Simulation summary

Compound  Symmetry  Case  Method  Remark  Result  experiment
wurtzite AlP  P6$_3$mc, no. 186  (11-20) slab, 9.6 Å film  PBEsol  -  surface formation energy 0.91 J/m^2  -
Li2TaVO6  R3  -  LDA  -  volume per atom 9.6 Å3/atom  -
CrB-type BaPb  -  (0 0 1) slab, 9.6 Å film  AM05  -  surface formation energy 0.57 J/m^2  -
wurtzite BN  -  (11-20) slab, 10.2 Å film  PBE  -  electron affinity (EA) 2.67 eV  BN (cubic, F-43m): electron affinity -0.3 eV
L12 CdPt$_3$  -  neutral C at an interstitial site, 32-atom cell  PBEsol  -  density of states N(E) averaged over approximately E$_F$ ± 0.4 eV 0.757 states/eV per atom  -
orthorhombic As$_5$Ga$_3$In$_2$  Imm2, no. 44  (1 0 0) slab, 8.4 Å film  rSCAN  -  electron affinity (EA) 4.00 eV  -
rhombohedral C$_3$Ta$_4$  R3m, no. 160  substitutional P impurity at the C site (site 1 of 3), 1 in 12  PBE  -  a 3.170 Å; unit-cell parameter c 30.88 Å; mean dopant–neighbour distance over the 6 closest atoms 2.372 Å; change in cell volume per atom 2.889 %  -
hexagonal Au$_4$In$_6$Rb  P-6m2, no. 187  neutral antisite Au on the In sublattice (4-fold site), 33-atom cell  r2SCAN  -  average displacement of first-nearest-neighbor atoms away from the defect site 0.063 Å; maximum atomic displacement in the host lattice 0.124 Å  -
cubic CaO$_6$Sn$_2$Sr  Fm-3m, no. 225  -  SevenNet-l3i5 (machine-learned potential)  -  bulk modulus 147 GPa  -
Ba2H3NO6  P-62m  K substituting for Ba, 1 in 4  PBEsol  -  a 6.871 Å; unit-cell parameter c 3.759 Å; mean dopant–neighbour distance over the 15 closest atoms 2.915 Å; change in cell volume per atom -0.566 %  -
Ru  Fm-3m  (111) surface, 4.3 Å film  PBEsol  -  vacuum work function 5.17 eV  Ru (hcp, P63/mmc): work function 4.8 eV (polycrystal)
rhombohedral AgF$_4$La  R-3m, no. 166  (11-20) slab, 4.1 Å film  PBEsol+D3(BJ)  -  E$_{vac}$ − E$_{VBM}$ 6.69 eV  -
rhombohedral AlGaO$_3$  R3c, no. 161  (11-20) slab, 4.9 Å film  HSE06@PBE  -  computed VBM–CBM gap 3.71 eV  AlGaO3 (alloy, R-3c): band gap 6.45 eV (film, XPS energy-loss onset)
Mg3Zn2O5  I4/mmm  neutral Zn-on-Mg antisite (site 2 of 2), 50-atom cell, from the pure elements  WC  doubtful: it includes the strain energy of another functional's geometry  E$_{form}$ 2.52 eV  -
orthorhombic Al$_3$N$_4$Y  Cmmm, no. 65  -  PBE  -  volume per atom 10.1 Å3/atom  -
orthorhombic O$_2$Si  Pna2$_1$, no. 33  (0 1 0) slab, 14.1 Å film  HSE06@PBE  -  computed VBM–CBM gap 5.72 eV  bulk O2Si (α-quartz, P3121): band gap 8.9 eV
InSc2N3  P-3m1  (10-10) surface, 11.2 Å film  PBE  -  E$_{vac}$ − E$_{VBM}$ 3.72 eV  -
spinel In$_2$O$_4$Zn  -  -  LDA  doubtful  direction-averaged hole mass m$_h$ (harmonic mean) 1.676 m₀  -
trigonal MoO$_9$W$_2$  P-3m1, no. 164  -  RPBE  doubtful: the gap is so narrow that the bands may be inverted  electron band mass 0.22 m₀  -
trigonal CdGeN$_2$  P3m1, no. 156  (11-20) slab, 8.2 Å film  PBEsol  -  E$_{vac}$ − E$_{VBM}$ 5.05 eV  -
Cs2TiF6  P-3m1  -  WC  doubtful: it includes the strain energy of another functional's geometry  formation energy -3.28 eV/atom  -
rhombohedral Al$_5$As$_3$P$_2$  R3m, no. 160  -  PBE  -  computed largest eigenvalue gap in the neighborhood of the Fermi level 1.365 eV; computed electronic gap between occupied and empty levels 1.365 eV  -
monoclinic S$_4$TiZr  Pc, no. 7  -  HSE06  -  computed VBM–CBM gap 1.35 eV  -
rhombohedral AlTi$_2$Zr$_3$  R32, no. 155  neutral Ti monovacancy, 24-atom cell, from the pure elements  PET-OMat-S (machine-learned potential)  -  E$_{form}$ 1.66 eV  -